First-principles data

crystal & space group & case & method & remark & result & lab value \\
\hline
tetragonal Bi$_2$CdSrK$_2$ & No. 115 & - & HSE06 & doubtful: it includes the strain energy of another functional's geometry & enthalpy of mixing ΔH$_{mix}$ from the P4/nmm end members KSrBi and KCdBi -30.45 meV/atom & - \\
orthorhombic ordered SnSTe$_{0.5}$Se$_{0.5}$ & No. 26 & - & TASK & - & calculated E$_g$ 0.16 eV & - \\
MnMgGe & - & (100) thin film, about 8 Å thick & LDA & - & magnetic moment per atom 0.72 Bohr magnetons per atom & - \\
orthorhombic Zn$_4$NiSc & No. 51 & - & PBEsol & - & electronic density of states near the Fermi level (within about 0.4 eV) 0.496 states/eV per atom & - \\
monoclinic Pb$_6$MgS$_7$ & No. 12 & (001) facet, 9.1 Å film & r²SCAN & - & CBM depth below vacuum 3.17 eV & - \\
tetragonal PdPt$_6$Mo & No. 123 & Ga$_{\mathrm{Pt}}$ defect (next to 4 Pd and 8 Pt), 1 in 24 & HSE06 & - & substitutional energy -1.61 eV & - \\
spinel MnSc$_2$S$_4$ & - & - & HISS & not the ground state & calculated largest spacing between adjacent energy levels near the Fermi level 2.519 eV; calculated HOMO-LUMO gap 2.519 eV; largest single-site spin moment (m$_{max}$) 4.542 Bohr magnetons & ordered moment = 5.27 μB (cubic spinel, single crystal, for Mn, 1.38 K, single-crystal neutron diffraction refinement) \\
SrCa5Sn10 & Amm2 & - & HISS & - & calculated E$_g$ 0.00 eV & - \\
orthorhombic CoZrSi & No. 62 & (010) facet, 5.7 Å film & r²SCAN & - & calculated E$_g$ 0.00 eV & - \\
hexagonal Sn$_2$Zn$_3$Pt$_2$ & No. 194 & neutral Zn$_{\mathrm{i}}$ defect, 42-atom cell, from the pure elements & MS0 & doubtful: it includes the strain energy of another functional's geometry & defect formation energy 1.21 eV & - \\
V3CoNi2 & P4/mmm & (101) surface, 9.8 Å film & PBEsol & - & work function φ 4.51 eV & - \\
tetragonal CoTi$_2$ & No. 139 & (001) facet, 9.5 Å film & BLYP & - & electronic density of states near the Fermi level (within about 0.2 eV) 1.407 states/eV per atom; largest single-site spin moment (m$_{max}$) 0.009 Bohr magnetons & - \\
Sn5S2Se8 & C2/m & - & HSE06+D3 & - & calculated E$_g$ 1.54 eV & SnS0.4Se1.6 (alloy, P-3m1): optical gap = 1.41 eV (300 K, piezoreflectance) \\
Ag2Cu3Al8 & Cmmm & In substituting for Ag, 1 in 4 & r²SCAN & - & substitutional energy 1.25 eV & - \\
monoclinic ordered In$_2$Al$_{1.5}$Ga$_{0.5}$NAs$_3$ & No. 8 & - & HSE06 & - & calculated E$_g$ 0.00 eV & - \\
Lu2O3 & R-3c & (0001) surface, 4.9 Å film & HSE06 & - & calculated smallest valence-to-conduction band gap at the same k-point 3.552 eV & bulk Lu2O3 (Ia-3): band gap = 5.5 eV (optical edge) \\